Simulation summary

We ran GAM on AlCuS₂ in P6₃/mmc, no. 194 (uniaxial [11-20] strain of +2.4%) and found that its total (electronic + ionic) dielectric constant is 11.3. Experiment gives unstrained AlCuS2 (I-42d) a static permittivity of 7.
We ran DFT-r2SCAN on ordered MgSi₁.₅Ge₀.₅O₅ in P-1, no. 2 and found that its total (electronic + ionic) dielectric constant is 8.4.